Computed values

Crystal  Symmetry  Theory  Formation energy [eV/atom]  measured
rhombohedral LiRhF6  R-3  DFT-r2SCAN  -2.01  -
trigonal Li2SrSiO4  P3121  DFT-r2SCAN  -2.90  -
triclinic Au(AsF6)2  P-1  r2SCAN+rVV10  -2.03  -
orthorhombic Er2Y5Pd2Te2  Imm2  DFT-r2SCAN  -0.95  -
orthorhombic BaGaF5  P212121  DFT-r2SCAN  -3.53  -
hexagonal CuSCN  P63mc  DFT-r2SCAN  0.14  -
rhombohedral Sr2Ti7O16  R-3  DFT-r2SCAN  -3.31  -
orthorhombic Ag2MgGaF7  Imma  DFT-r2SCAN  -2.56  -
rhombohedral K2LiAlH6  R-3m  DFT-r2SCAN  -0.37  -
tetragonal Zr2N  P42/mnm  DFT-r2SCAN  -1.38  -
monoclinic SrSbF5  P21/c  DFT-r2SCAN  -3.21  -
trigonal Ta2MoO6  P-31m  r2SCAN+U  -2.73  -
Bi2InSe4  R-3m  r2SCAN+rVV10  -0.44  -
cubic AgCu3V4O12  Im-3  DFT-r2SCAN  -1.85  -
orthorhombic CsCu2Br3  Cmcm  r2SCAN+rVV10  -0.93  -
orthorhombic Ag2CdSiSe2S2  Fmm2  DFT-r2SCAN  -0.49  -
tetragonal MgCoCr4O8  I-4m2  r2SCAN+U  -2.38  -
monoclinic La2AuP2O  C2/m  DFT-r2SCAN  -1.96  -
cubic Pb2ScTaO6  -  DFT-r2SCAN  -2.57  -
rhombohedral CaIn2As2  R-3m  r2SCAN+rVV10  -0.77  -
orthorhombic Al2TiO5  Cmc21  DFT-r2SCAN  -3.28  Al2TiO5 (Cmcm): formation enthalpy -2625.5 kJ/mol (298 K)
orthorhombic BaMnF5  P212121  r2SCAN+U  -3.45  -
monoclinic Ag2FeSiS4  Pc  DFT-r2SCAN  -0.50  -
tetragonal Ba2MnZn2As2O2  I4/mmm  DFT-r2SCAN  -1.55  -
norsethite BaMg(CO3)2  R-3c  DFT-r2SCAN  -2.33  formation enthalpy -2351 kJ/mol, or -2.437 eV/atom (298.15 K, temperature dependence of the solubility product)
triclinic Er2Cu(SO4)2(TeO3)2  P-1  DFT-r2SCAN  -2.00  -
cubic NH3  P213  r2SCAN+rVV10  -0.36  -
triclinic Ag2W2O7  P-1  DFT-r2SCAN  -1.75  -
rhombohedral K2Nd2IrO7  R-3c  DFT-r2SCAN  -2.29  -
monoclinic LiCo2O4  C2/c  r2SCAN+U  -1.40  -
rhombohedral NaBa3SbO6  R-3c  DFT-r2SCAN  -2.52  -
orthorhombic TlCdCl3  Pnma  r2SCAN+rVV10  -1.38  -